## BP2Sc in I-42d
r2SCAN results
volume: 15.3 Å3/atom

## TaNF2 in P4/nmm
r2SCAN+rVV10 results
volume: 11.5 Å3/atom

## RhW in Pmma
r2SCAN results
volume: 14.6 Å3/atom

## CsRbAu2 in I41/acd
r2SCAN results
volume: 36.5 Å3/atom

## Mo4B in Pmmn
r2SCAN results
volume: 13.5 Å3/atom

## AlBe6Fe6 in R-3m
r2SCAN results
volume: 10.0 Å3/atom

## Fe2O3 in Imma
r2SCAN+U results
volume: 11.0 Å3/atom
lab value: Fe2O3 (R-3c): volume = 10.06 Å³/atom (diffraction)

## Li6LaAs3 in P2/c
r2SCAN results
volume: 18.1 Å3/atom

## rock-salt BaS in Fm-3m
SCAN results
volume: 33.0 Å3/atom
lab value: volume = 32.58 Å³/atom (diffraction)

## calcite-type ScBO3 in R-3c
r2SCAN results
volume: 10.0 Å3/atom
lab value: volume = 9.93 Å³/atom (diffraction)

## In5Pd6 in Immm
r2SCAN results
volume: 18.3 Å3/atom

## FeSiZr in P-62m
r2SCAN results
volume: 15.3 Å3/atom

## CuO3Zn3 in Cm
r2SCAN results
volume: 11.8 Å3/atom

## Mg2N6Ti3V in P2/c
r2SCAN results
volume: 9.6 Å3/atom

## Ag5TiS4 in P-1
r2SCAN+rVV10 results
volume: 19.2 Å3/atom

## AgLaO5Sb2 in Pc
r2SCAN+rVV10 results
volume: 16.1 Å3/atom

## CaZn2O3 in Pmn21
r2SCAN results
volume: 12.7 Å3/atom

## Ba4CoFeN4 in P21/m
r2SCAN results
volume: 22.2 Å3/atom

## SrZrN2 in R-3m
r2SCAN results
volume: 14.6 Å3/atom

## Co2O6Sr3 in R-3c
r2SCAN+U results
volume: 12.7 Å3/atom

## diarsenic triselenide (As2Se3) in R-3m
r2SCAN+D4 results
volume: 23.2 Å3/atom
lab value: As2Se3 (P21/c): volume = 25.93 Å³/atom (diffraction)

## CsF13Zr3 in R-3m
r2SCAN+rVV10 results
volume: 14.7 Å3/atom

## FeO3V in R-3
HSE06 results
volume: 10.1 Å3/atom

## BiGdO3 in P63cm
r2SCAN results
volume: 16.4 Å3/atom